First-principles data

Task: estimate the SevenNet-0 (machine-learned potential) result for Na₃HF₂ (space group No. 71) (remark: without LO-TO splitting).
Answer: highest phonon wavenumber at q = 0 (without LO–TO splitting) 818 cm⁻¹

Q: What does AM05 give for LiSb3O4Cl2 (space group Amm2)?
A: The cell volume per atom is 16.4 Å³/atom.

Q: What does HSE06 give for the Cu-Pt compound CuPt₄ (space group No. 87) (under biaxial strain of +0.8% in the (001) plane)?
A: The theoretical energy band gap is 0.00 eV.

Q: What does PBEsol give for NaLi2BrI2 (space group I4/mmm) (at 4 GPa)?
A: The lowest zone-centre optic mode frequency (negative when imaginary) is 45.23 cm⁻¹, the relative permittivity ε_r (electronic contribution, averaged over directions) is 4.146, the zero-frequency electronic refractive index (directional average) is 2.036 and the optical anisotropy Δn (n_e − n_o) is -0.029.

Q: What does r²SCAN give for the V-Mo compound V₅Mo₂ (space group No. 139) (at 5 gigapascals)?
A: The lowest zone-centre optic mode frequency (negative when imaginary) is 29.80 cm⁻¹.

Task: estimate the r²SCAN result for the Mg-Au-Cd-Ga compound Mg₄Au₄Cd₃Ga (space group No. 215) (remark: doubtful).
Answer: DOS within ~0.4 eV of E_F 0.422 states/eV per atom

Q: What does PBEsol give for Cs2SiS3 (space group C2/m)?
A: The theoretical energy band gap is 2.89 eV.

Q: What does PBEsol give for AgBiS2 (space group P-4m2) (on the lattice of AgInS2)?
A: The lowest zone-centre optic mode frequency (negative when imaginary) is -67.68 cm⁻¹.

Task: estimate the r²SCAN result for SnSiO₄ (space group No. 13).
Answer: formation energy from the elements -2.34 eV/atom

Q: What does r²SCAN+SOC give for the cobalt platinum silicide CoPtSi (space group No. 216) (in the IrPtSi lattice)?
A: The net magnetization is 0.13 μB/atom.

Task: estimate the DSH result for HgZn₄SeTe₄ (space group No. 8) (under biaxial strain of +1.5% in the (001) plane).
Answer: theoretical smallest direct gap 1.627 eV

Task: estimate the PET-MAD-S 1.6+D3(BJ) (machine-learned potential) result for WSTe (space group No. 164) (under biaxial strain of +2.4% in the (0001) plane).
Answer: strain-induced change in total energy 13.05 meV per atom and ⟨σ_∥⟩ (tension positive) 3.902 GPa

Q: What does PBEsol give for the cesium lead iridium hydride CsPbIrH₆ (space group No. 156)?
A: The formation energy from the elements is -0.19 eV/atom.

Task: estimate the r²SCAN result for the Ru-Al compound Ru₇Al (space group No. 187).
Answer: mass per unit volume 11.26 g/cm3, nearest-neighbor distance averaged over all atoms 2.622 Å, lattice parameter along the a axis 2.724 Å, cell parameter along the c axis 16.86 Å and ⟨d⟩ from the Al site to its 12 NNs 2.667 Å

Q: What does PBEsol give for Na2HPS4 (space group P1)?
A: The mass per unit volume is 1.928 g/cm3, the nearest-neighbor distance averaged over all atoms is 2.046 Å, the lattice parameter along the a axis is 5.767 Å, the lattice constant b is 6.097 Å, the cell parameter along the c axis is 6.457 Å and the ⟨d⟩ from the Na site to its 4 NNs is 2.863 Å.

Task: estimate the RPA@r²SCAN result for the lithium strontium silver oxide LiSr₂AgO₄ (space group No. 123).
Answer: formation energy from the elements -2.01 eV/atom

Task: estimate the rSCAN result for BaRu2AsP (space group I4mm).
Answer: cell volume per atom 20.8 Å³/atom

Task: estimate the PBEsol result for the scandium silver copper boride Sc₂Ag₄Cu₂B (space group No. 139) (remark: without LO-TO splitting).
Answer: highest phonon wavenumber at q = 0 (without LO–TO splitting) 525 cm⁻¹

Task: estimate the rMS-RPBEl result for α-TiPd.
Answer: cell volume per atom 15.5 Å³/atom
Measurements on TiPd (Pm-3m) find a volume of 16.08 Å³/atom (diffraction).

Q: What does r²SCAN+SOC give for In₃Ga₂B₂Bi₇ (space group No. 160)?
A: The DOS within ~0.4 eV of E_F is 0.188 states/eV per atom.

Task: estimate the PBEsol result for the strontium tin bromide SrSnBr₆ (space group No. 225).
Answer: lowest zone-centre optic mode frequency (negative when imaginary) -35.08 cm⁻¹

Q: What does HSE06 give for Cd₃Zn₃S₂Te₄ (space group No. 8) (under biaxial strain of +0.5% in the (001) plane)?
A: The theoretical smallest direct gap is 1.051 eV, the strain-induced change in total energy is 0.407 meV per atom and the ⟨σ_∥⟩ (tension positive) is 0.450 GPa.

Q: What does PBEsol give for Ga₄Se₃S₅ (space group No. 1) (under biaxial strain of +2.4% in the (001) plane)?
A: The lowest zone-centre optic mode frequency (negative when imaginary) is 49.21 cm⁻¹.

Q: What does HSE06 give for the calcium phosphide CaP (space group No. 187)?
A: The theoretical smallest direct gap is 1.745 eV.